Benchmark for Ca(OH)2 (P-3m1)

Young's modulus
- calculated, DFT-r2SCAN: 57 GPa
- calculated, r²SCAN0: 56.3 GPa
- calculated, LAK: 65.2 GPa
- calculated, DFT (LDA): 65.64 GPa
- calculated, DFT-PBEsol: 54 GPa
- calculated, DFT-PBE: 43.4 GPa
- calculated, revTPSS: 46.8 GPa
- calculated, revPBE+D3: 63.2 GPa
- calculated, r²SCAN+D4: 60.6 GPa
- calculated, PBE0: 46.8 GPa
- calculated, MS2: 50.7 GPa
- calculated, HSE06+D3: 62.3 GPa
- calculated, optB86b-vdW: 58.3 GPa
- calculated, HSEsol: 54.9 GPa
- expt.: 52.2 GPa (single crystal, Brillouin scattering)
- expt.: 38 GPa
- expt.: 51.4 GPa (single crystal, Brillouin scattering)

Volume
- calculated, PBE0: 11.16 Å³/atom
- calculated, DFT-r2SCAN: 10.76 Å³/atom
- calculated, PET-OMat-S+D3(BJ) (machine-learned potential): 10.57 Å³/atom
- calculated, MACE-MPA-0+D3(BJ) (machine-learned potential): 10.67 Å³/atom
- calculated, LAK: 10.8 Å³/atom
- calculated, rVV10: 10.76 Å³/atom
- calculated, r²SCAN+D3: 10.5 Å³/atom
- calculated, MACE-MPA-0 (a learned potential that was trained on PBE), at its own relaxed structure and not DFT's: 11.53 Å³/atom
- calculated, DFT (LDA): 9.79 Å³/atom
- calculated, DFT-PBE: 11.38 Å³/atom
- calculated, BEEF-vdW: 12.14 Å³/atom
- calculated, vdW-DF2: 11.51 Å³/atom
- calculated, DFT-PBEsol: 10.46 Å³/atom
- calculated, DFT-HSE06: 11.19 Å³/atom
- expt.: 10.96 Å³/atom (298 K, diffraction)
- expt.: 10.96 Å³/atom (diffraction)

Formation energy
- calculated, DFT-PBEsol: -1.954 eV/atom
- calculated, DFT-PBE: -1.885 eV/atom
- calculated, DFT-HSE06: -1.943 eV/atom
- calculated, BEEF-vdW, with its ensemble's spread: -1.901 eV/atom
- calculated, r²SCAN0: -2.042 eV/atom
- calculated, DFT (LDA): -2.16 eV/atom
- calculated, DFT-r2SCAN: -2.018 eV/atom
- calculated, MS2: -1.892 eV/atom
- calculated, PBE0: -1.952 eV/atom
- calculated, r²SCANh: -2.028 eV/atom
- calculated, HSE06+D3: -2.009 eV/atom
- calculated, PBE+D3: -1.952 eV/atom
- calculated, vdW-DF3-opt2: -2.006 eV/atom
- calculated, SCAN: -2.036 eV/atom
- expt.: -235.8 kcal/mol, or -2.045 eV/atom (formation enthalpy, portlandite, 298 K)
- expt.: -229 kcal/mol, or -1.99 eV/atom (formation enthalpy, 298 K)
- expt.: -985.8 kJ/mol, or -2.0434 eV/atom (formation enthalpy, portlandite, 298.15 K)
- expt.: -986.59 kJ/mol, or -2.0451 eV/atom (formation enthalpy, 298 K)

C12
- calculated, BLYP: 26.4 GPa
- calculated, vdW-DF-cx: 33 GPa
- calculated, r²SCAN+D4: 35.9 GPa
- calculated, DFT (LDA): 42.02 GPa
- calculated, PBE0: 31.2 GPa
- calculated, DFT-r2SCAN: 34.2 GPa
- calculated, HSEsol: 35.6 GPa
- calculated, vdW-DF3-opt2: 34.6 GPa
- calculated, DFT-PBEsol: 34.9 GPa
- calculated, BEEF-vdW: 25.9 GPa
- calculated, rVV10: 35.11 GPa
- calculated, DFT-PBE: 29.2 GPa
- calculated, MS2: 33.7 GPa
- calculated, SCAN: 35.6 GPa
- expt.: 32 GPa (portlandite, single crystal, Brillouin spectroscopy)
- expt.: 32.1 GPa (single crystal, Brillouin scattering)

Density
- calculated, r²SCAN+rVV10: 2.34 g/cm³
- calculated, DFT-HSE06: 2.2 g/cm³
- calculated, DFT-r2SCAN: 2.29 g/cm³
- calculated, r²SCAN+D3: 2.34 g/cm³
- calculated, optB86b-vdW: 2.31 g/cm³
- calculated, r²SCAN+D3(BJ): 2.346 g/cm³
- calculated, DFT-PBE: 2.16 g/cm³
- calculated, PBE+D3(BJ): 2.32 g/cm³
- calculated, HSE06+D3: 2.36 g/cm³
- expt.: 2.23 g/cm³ (portlandite)
- expt.: 2240 kg/m³, or 2.24 g/cm³ (hexagonal, 298 K)
- expt.: 2.2 g/cm³ (relative density)

Lattice constant c
- calculated, HSE06+D3: 4.749 Å
- calculated, optB88-vdW: 4.823 Å
- calculated, AM05: 4.894 Å
- calculated, optB86b-vdW: 4.807 Å
- calculated, PBE0: 4.977 Å
- calculated, LAK: 4.82 Å
- calculated, DFT (LDA): 4.617 Å
- calculated, DFT-HSE06: 4.983 Å
- calculated, SCAN: 4.795 Å
- calculated, r²SCAN+D4: 4.794 Å
- calculated, vdW-DF3-opt2: 4.795 Å
- calculated, DFT-PBE: 5.002 Å
- calculated, r²SCANh: 4.846 Å
- calculated, DFT-r2SCAN: 4.837 Å
- expt.: 4.896 Å (CdI2 type)
- expt.: 4.89 Å (portlandite)
- expt.: 4.906 Å (hexagonal)